Calculated properties

compound & symmetry & system & method & remark & result & lab value \\
\hline
CaLiBN2 & I-4m2, tetragonal & - & AFQMC & - & atomisation energy per atom 4.887 eV/atom & - \\
Al3Mo2 & I4/mmm, tetragonal & - & WC & - & N(E) within ~0.2 eV of EF 0.518 states/eV per atom & - \\
SnReS2Se2 & C2/m & - & r2SCAN+rVV10 & - & enthalpy of formation -0.35 eV/atom & - \\
VHf3S8 & R-3m, rhombohedral & - & r2SCAN+D3(BJ) & - & enthalpy of formation -1.65 eV/atom & - \\
YLiCs2I6 & Fm-3m, cubic & +2% uniaxial strain parallel to [110] & DFT (r2SCAN) & - & V/N 43.6 Å^3/atom & - \\
V5S4 & I4/m, tetragonal & - & MACE-MPA-0 (machine-learned potential) & - & V/N 14.1 Å^3/atom & volume = 14.47 Å³/atom (diffraction) \\
AgCuBa2Sb2 & P-6m2, hexagonal & - & PET-MAD-S 1.6 (machine-learned potential) & - & V/N 30.6 Å^3/atom & - \\
WZn3N4 & I-42m, tetragonal & - & HSE12s & - & V/N 12.2 Å^3/atom & - \\
Fe2Ir4Pt3 & C2/m & - & DFT-PBEsol & not the ground state & N(E) within ~0.2 eV of EF 1.099 states/eV per atom; spin polarisation in the vicinity of the Fermi level 5.09 %; largest atomic spin magnetic moment 2.692 μB & - \\
InAlFe3Si3 & P-1, triclinic & -2% (001) biaxial strain & GW (G₀W₀@HSE06) & doubtful & calculated electronic band gap 1.06 eV & - \\
NbRu2Li & Fm-3m & - & hybrid DFT (HSE06) & - & N(E) within ~0.2 eV of EF 0.530 states/eV per atom; mean magnitude of the group velocity on the Fermi surface 5.548 10⁵ m/s & - \\
PtFe7 & P4/mmm, tetragonal & - & WC & - & magnetic moment 2.33 μ_B/atom & - \\